DFT results

When CsCrP2Se7 (C2) is calculated with SCAN, the magnetic moment per atom is 0.27 μB per atom.
We ran SevenNet-0 (machine-learned potential) on LuCdKH<sub>6</sub> (#156) (remark: doubtful: it relaxed to a cell whose proportions differ from the given one's by over 8%) and found that its lowest zone-center optical phonon frequency (negative if imaginary) is -710.2 cm^-1.
Experiment gives unstrained InSb (F-43m) a highest zone-centre phonon of 184.8 cm⁻¹. When wurtzite InSb ([1-100] axis strained uniaxially by -0.75%) is calculated with LDA (remark: without LO-TO splitting), the highest optical phonon frequency at Γ is 188 cm^-1.
We ran MACE-MPA-0 (machine-learned potential) on Ta<sub>4</sub>C<sub>3</sub>N (#42) and found that its mean atomic volume is 11.5 A^3/atom.